* Mg4ZrNb3N8 [R-3m], neutral V_Nb, cell size N_atoms = 32: r2SCAN N(E) within ~0.4 eV of E_F 0.151 states/eV per atom
* Y2IrNiB2N2 [P-4m2], neutral B_Ni, cell size N_atoms = 32: r2SCAN N(E) within ~0.4 eV of E_F 0.274 states/eV per atom
* Sc6CuTeSe [P-6]: HISS N(E) within ~0.4 eV of E_F 0.641 states/eV per atom
* Ti4TaNb3C8 [C2/m]: r²SCAN+SOC N(E) within ~0.4 eV of E_F 0.297 states/eV per atom
* AuCu4Sn [F-43m], neutral Au_Sn, cell size N_atoms = 24: PBEsol N(E) within ~0.4 eV of E_F 0.355 states/eV per atom
* 3R-Y2Ni7: r²SCAN+rVV10 N(E) within ~0.4 eV of E_F 0.849 states/eV per atom, spin polarization near E_F -35.98 %, maximum atom-resolved spin moment 0.474 Bohr magnetons [observed: ordered moment = 0.06 μB (polycrystal, for Ni, 4 K, SQUID magnetisation at 50 kOe)]
* Zr3AlN2 [P63/mmc]: HSE06 N(E) within ~0.4 eV of E_F 0.338 states/eV per atom
* Fe5Co4Si3 [Imm2]: r2SCAN N(E) within ~0.4 eV of E_F 0.350 states/eV per atom, spin polarization near E_F 19.95 %, arithmetic mean of the Voigt and Reuss shear moduli 124.2 GPa, isotropic Young's modulus in the Voigt–Reuss–Hill (VRH) scheme 317.9 GPa, maximum atom-resolved spin moment 2.927 Bohr magnetons, E_mix (ref. Fe3Si and Co3Si, both Fm-3m) -144.2 meV/atom
* Ta2CrB6 [P6/mmm], C substituting for B (site 1 of 2), 1 in 24: r2SCAN N(E) within ~0.4 eV of E_F 0.264 states/eV per atom, spin polarization near E_F 2.82 %, total magnetic moment per cell 9.716 Bohr magnetons, maximum atom-resolved spin moment 2.493 Bohr magnetons
* Mg3La4 [Cmmm], neutral V_Mg (site 2 of 2), cell size N_atoms = 28: r²SCAN+SOC N(E) within ~0.4 eV of E_F 1.333 states/eV per atom
* AgCu15Al4 [P4/mmm], Cd substituting for Al (site 1 of 2), 12.5% Cd: PBEsol N(E) within ~0.4 eV of E_F 0.297 states/eV per atom
* La12AgAl3 [P4/mmm], neutral La vacancy (site 4 of 5), 32-atom cell: HSE06 N(E) within ~0.4 eV of E_F 0.966 states/eV per atom
* Ta2W2S7Te [P3m1]: r²SCAN+D3(BJ)-ATM+SOC N(E) within ~0.4 eV of E_F 0.337 states/eV per atom
* HfZr3Se4Te4 [Cm], Sb_Te (site 4 of 4), Sb doping level: 25%: LDA N(E) within ~0.4 eV of E_F 0.365 states/eV per atom
* Sr2PdGe2 [C2/m]: HSEsol N(E) within ~0.4 eV of E_F 0.427 states/eV per atom
* TiMo3 [Fm-3m]: MVS N(E) within ~0.4 eV of E_F 0.799 states/eV per atom
* Zr2PdGe2 [P4/mbm], neutral V_Ge, cell size N_atoms = 30: HSE06 N(E) within ~0.4 eV of E_F 0.398 states/eV per atom
* NiB4 [R-3m], P_B (7-fold site), 1/52 substitution: HSE06 N(E) within ~0.4 eV of E_F 0.111 states/eV per atom
* MgRh2Pt [P4/mmm], Pb_Mg, 1/8 substitution: r²SCAN+SOC N(E) within ~0.4 eV of E_F 0.824 states/eV per atom
* La12AgAu2Zn6Al3 [C2]: PBEsol N(E) within ~0.4 eV of E_F 0.888 states/eV per atom, E_mix (ref. La4AgZn2Al and La4AuZn2Al, both C2/m) -0.753 meV/atom
* Zr6VSb2 [P31m]: LDA N(E) within ~0.4 eV of E_F 0.904 states/eV per atom
* Ti5Ge3N [P63/mcm], C_N, 1/4 substitution: HSE12s (remark: doubtful: the average over energy may be far from the value at the Fermi level itself, and can even change the other way) N(E) within ~0.4 eV of E_F 0.429 states/eV per atom
* Nb4WCr3N4 [Amm2], neutral V_N (site 3 of 3), cell size N_atoms = 24: BEEF-vdW N(E) within ~0.4 eV of E_F 0.454 states/eV per atom
* TiNb2N3 [P-6m2], neutral V_Ti, cell size N_atoms = 48: PBEsol N(E) within ~0.4 eV of E_F 0.325 states/eV per atom
* Mg4IrPdGe2 [P-6m2], neutral V_Pd, cell size N_atoms = 32: optB88-vdW N(E) within ~0.4 eV of E_F 0.224 states/eV per atom
* 2H-TaSe2 [P63/mmc], Cu substituting for Ta, 1 in 8: TASK N(E) within ~0.4 eV of E_F 0.418 states/eV per atom
* Pd5HgAs [P4/mmm], neutral Hg_i, cell size N_atoms = 28: HSE06 N(E) within ~0.4 eV of E_F 0.219 states/eV per atom
* ordered LaAs0.8Sb0.2 [Immm], neutral V_Sb, cell size N_atoms = 50: PBEsol N(E) within ~0.4 eV of E_F 0.233 states/eV per atom
* Pd5AuIn4 [P4/mmm], Cu substituting for Au, 1 in 4: PBEsol N(E) within ~0.4 eV of E_F 0.345 states/eV per atom
* BaHf4S8 [R-3m], neutral Hf_i, cell size N_atoms = 26: HSE06 N(E) within ~0.4 eV of E_F 0.268 states/eV per atom
* MgTi5N6 [C2/m], Mo substituting for Ti (site 3 of 3), 1 in 15: r2SCAN N(E) within ~0.4 eV of E_F 0.300 states/eV per atom
* W4Mo5 [I4/mmm]: v2-sregTM N(E) within ~0.4 eV of E_F 0.578 states/eV per atom